When NbSeS (space group P-3m1, trigonal) is calculated with r2SCAN+rVV10 (remark: the magnetic order is undecided), the maximum local moment m_max is 0.45 Bohr magnetons, the μ_0M is 0.15 T, the absolute spin polarisation at the Fermi level is 65 % and the FM stabilisation energy against the most favourable competing order is 1 meV per magnetic atom.
When Na2Ni3O5 (space group P-1, triclinic) is calculated with r2SCAN+U, the maximum local moment m_max is 1.67 Bohr magnetons, the μ_0M is 0.00 T and the FM stabilisation energy against the most favourable competing order is -42 meV per magnetic atom.
We ran HSE on Cr6O11 (space group P-1) and found that its maximum local moment m_max is 2.35 Bohr magnetons and its μ_0M is 1.00 T.
When PbSb2O6-type manganese(II) antimonate is calculated with r²SCAN, the maximum local moment m_max is 4.32 Bohr magnetons, the μ_0M is 0.00 T and the FM stabilisation energy against the most favourable competing order is -7 meV per magnetic atom. In the lab, it shows a saturation moment per atom of 0.5444 μB (powder, in a saturating field, 2.4 K, pulsed-field magnetisation up to 25 T). In the lab, MnSb2O6 (P321) shows an ordered moment of 4.12 μB (for Mn, 6 K, neutron powder diffraction).
When MgV3O8 (space group P21/c) is calculated with r2SCAN+U (remark: the magnetic order is undecided), the maximum local moment m_max is 0.70 Bohr magnetons, the μ_0M is 0.08 T and the FM stabilisation energy against the most favourable competing order is 0.0 meV per magnetic atom.
We ran r2SCAN+U on rhombohedral LaFeO3 (space group R-3c) and found that its maximum local moment m_max is 3.92 Bohr magnetons, its μ_0M is 0.00 T and its FM stabilisation energy against the most favourable competing order is -252 meV per magnetic atom. In experiments on LaFeO3 (orthoferrite (perovskite), Pnma), the saturation magnetisation is 0.00829 T (298 K, weak net moment of canted antiferromagnet). In experiments on LaFeO3 (orthorhombic perovskite, Pnma), the ordered moment is 4.6 μB (for Fe).
When YCrB4 (space group Pbam, orthorhombic) is calculated with revTPSS, the maximum local moment m_max is 1.02 Bohr magnetons, the μ_0M is 0.00 T, the absolute spin polarisation at the Fermi level is 0.00 % and the FM stabilisation energy against the most favourable competing order is -72 meV per magnetic atom.
When Fe2Ni9Sb (space group P4/mmm, tetragonal) is calculated with r²SCAN (remark: the magnetic order is undecided), the maximum local moment m_max is 3.23 Bohr magnetons, the μ_0M is 0.00 T, the absolute spin polarisation at the Fermi level is 0.00 % and the FM stabilisation energy against the most favourable competing order is -2 meV per magnetic atom.
When CaIrF6 (space group R-3) is calculated with r²SCAN (remark: the magnetic order is undecided), the maximum local moment m_max is 0.53 Bohr magnetons and the μ_0M is 0.10 T.
We ran r²SCAN on MnGaAl3 (space group Imma) and found that its maximum local moment m_max is 2.29 Bohr magnetons, its μ_0M is 0.00 T, its absolute spin polarisation at the Fermi level is 0.00 % and its FM stabilisation energy against the most favourable competing order is -52 meV per magnetic atom.
When ZnV3O7 (space group Pnma) is calculated with r²SCAN, the maximum local moment m_max is 0.72 Bohr magnetons, the μ_0M is 0.26 T and the FM stabilisation energy against the most favourable competing order is 1 meV per magnetic atom.
We ran r²SCAN on Ba4UN4 (space group C2, monoclinic) (remark: the magnetic order is undecided) and found that its maximum local moment m_max is 0.07 Bohr magnetons and its μ_0M is 0.00 T.
We ran r²SCAN on Sc4C2As (space group Cmcm, orthorhombic) (remark: the magnetic order is undecided) and found that its maximum local moment m_max is 0.17 Bohr magnetons, its μ_0M is 0.00 T, its absolute spin polarisation at the Fermi level is 0.00 % and its FM stabilisation energy against the most favourable competing order is -3 meV per magnetic atom.
We ran r2SCAN+U on Li2NiTiO4 (space group P2/m, monoclinic) and found that its maximum local moment m_max is 1.67 Bohr magnetons, its μ_0M is 0.00 T and its FM stabilisation energy against the most favourable competing order is -4 meV per magnetic atom.
We ran r²SCAN on Zr2Fe2Ni5 (space group C2/m) and found that its maximum local moment m_max is 2.65 Bohr magnetons, its μ_0M is 0.60 T, its absolute spin polarisation at the Fermi level is 10 % and its FM stabilisation energy against the most favourable competing order is 14 meV per magnetic atom.
We ran r2SCAN+U on V25O32 (space group P1, triclinic) and found that its maximum local moment m_max is 2.12 Bohr magnetons, its μ_0M is 0.00 T and its FM stabilisation energy against the most favourable competing order is -125 meV per magnetic atom.